With PBE, we obtain for Li6NbAsO8 (P2) (remark: doubtful: it includes the strain energy of another functional's geometry) an enthalpy of formation of -2.1 eV per atom.
Experimentally, Ga0.2In0.8P (alloy, F-43m) has a band gap of 1.54 eV (single crystal, 300 K, direct, absorption). With r²SCAN, we obtain for In4GaP5 (Imm2) a calculated minimum direct band gap of 1.226 eV.
Calculations on In4Ga3As7 (R3m) (constrained to the In4Ga3Sb7 lattice) with PBE yield an average nearest-neighbour interatomic distance of 2.749 angstrom and a mean As-site bond distance (CN = 4) of 2.800 angstrom.
With LDA+U, we obtain for ilmenite-type MnSnO3 (+3% biaxial (0001) strain at constant perpendicular cell length) a maximum local spin moment of 4.624 μ_B.
With LDA, we obtain for VSi5C6 (P3m1) (ferromagnetic (10-10) sheets with alternating magnetization) (remark: doubtful: it includes the strain energy of another functional's geometry) a ΔE with respect to the FM-initialized state of -1.82 meV per V atom.
With WC, we obtain for K3Cl2I (P-6m2) (at 2 GPa) a calculated minimum direct band gap of 3.490 eV.
Calculations on Cd2STe (Cm) with PBE yield an enthalpy of formation of -0.5 eV per atom.
Calculations on h-ScN (P63/mmc) with PBEsol yield a lowest q = 0 optical phonon frequency ν_opt (minus sign if imaginary) of 240.3 1/cm.
Calculations on TaMoS4 (P-6m2) with LDA (remark: doubtful: it includes the strain energy of another functional's geometry) yield an enthalpy of formation of -1.1 eV per atom.
With PET-OMat-S (machine-learned potential), we obtain for Ti5Al3N8 (C2/m) an enthalpy of formation of -1.5 eV per atom.
In experiments on CdS (P63mc), the bulk modulus is 59 GPa. With PET-OMAD-S (machine-learned potential), we obtain for cubic CdS (F-43m) a bulk modulus of 60 GPa.
Calculations on MnPdNi2 (I4/mmm) with SCAN yield a DOS near EF (about ±0.2 eV) of 0.932 states/eV per atom, a Fermi velocity averaged over the Fermi surface of 2.704 10⁵ m/s, a spin polarisation of the electronic states near the Fermi level of -67.75 % and a maximum local spin moment of 3.897 μ_B.
Calculations on a freestanding sheet of BN with PBEsol+D3(BJ) yield an E_vac − E_VBM of 5.9 eV.
With PET-OMat-S (machine-learned potential), we obtain for MgCd2ZnTe4 (Cm) a volume of 34 Å³ per atom.
Calculations on SrZrPd2Bi2 (R3m) (-0.5% axial strain in the [1-100] direction) with PBEsol yield a strain-induced change in total energy of 0.205 meV/atom and a longitudinal stress in uniaxial tension (+) or compression (−) of -0.454 GPa.
With PBE, we obtain for In3AlP4 (P-43m) (ε_biax = -2.4% in the (001) plane) a volume of 24 Å³ per atom.
With PBE, we obtain for MoNbRu2 (I4/mmm) (+3.6% shear, axes [001] and [110]) an average nearest-neighbour interatomic distance of 2.724 angstrom, a minimum distance from Mo to its nearest neighbors of 2.723 angstrom and a largest Mo–ligand distance in the first coordination shell of 2.861 angstrom.
With PBE, we obtain for GaAl3P2Sb2 (P-4m2) (ε_biax = +3% in the (001) plane) a strain perpendicular to the (001) plane of -3.093 %.
With PBE+D3, we obtain for Sn2S3Se (Cm) (ε_biax = -1.5% in the (100) plane) a calculated minimum direct band gap of 1.089 eV.
Calculations on SrAl2HfO6 (P4/mmm) (at 5 gigapascals) with HSE06@PBE yield a calculated electronic band gap of 4.0 eV.
Calculations on Al3NPAs (P3m1) (-0.75% uniaxial strain along [0001]) with vdW-DF-cx yield a volume of 18 Å³ per atom.
Calculations on InAlP2 (P3m1) (constrained to the GaAlP2 lattice) with PBE (remark: without LO-TO splitting) yield a highest phonon wavenumber at q = 0 (without LO–TO splitting) of 467 1/cm.
With GLLB-SC, we obtain for GaAl2N3 (Cm) (ε_biax = +1.5% in the (010) plane) an electron band mass of 0.28 m_e.
With r2SCAN+D3(BJ), we obtain for In6Se5S (Cm) a reciprocal of the direction-averaged inverse hole effective mass of 0.239 m_e.
With PBE, we obtain for Zr4AlN3 (P63/mmc) a mass density of 6.302 g/cm^3, an average nearest-neighbour interatomic distance of 2.367 angstrom, a lattice parameter a of 3.246 angstrom, a unit-cell parameter c of 25.06 angstrom and an average Zr-site bond length (first coordination sphere) of 2.288 angstrom.
Calculations on P-AuBr (-4.5% axial strain in the [100] direction) with PBE+D3(BJ) yield a lowest q = 0 optical phonon frequency ν_opt (minus sign if imaginary) of 20.39 1/cm.
When unstrained ZrTiO4 (alloy, Pbcn) is measured, the band gap is 3.65 eV (diffuse reflectance at room temperature). With PBEsol, we obtain for ZrTiO4 (Pmma) (-0.75% uniaxial strain along [010]) a calculated electronic band gap of 2.1 eV.
With PBE, we obtain for CsRbFCl (P4mm) (+0.5% axial strain in the [110] direction) (remark: without LO-TO splitting) a highest phonon wavenumber at q = 0 (without LO–TO splitting) of 171 1/cm.
Experimentally, GaN (P63mc) has a band gap of 3.34 eV. With HSE06@PBE, we obtain for rocksalt GaN (Fm-3m) a calculated minimum direct band gap of 3.436 eV.
Calculations on Bi2Te2Se (R3m) (-0.8% axial strain in the [1-100] direction) with GFN1-xTB (tight binding) yield a strain-induced change in total energy of 0.185 meV/atom and a longitudinal stress in uniaxial tension (+) or compression (−) of -0.229 GPa.
Calculations on HfZrO4 (P-4m2) (+0.8% axial strain in the [110] direction) with PBEsol (remark: without LO-TO splitting) yield a highest phonon wavenumber at q = 0 (without LO–TO splitting) of 650 1/cm.
With MACE-MPA-0 (machine-learned potential), we obtain for MgHgH3F (Amm2) a volume of 13 Å³ per atom.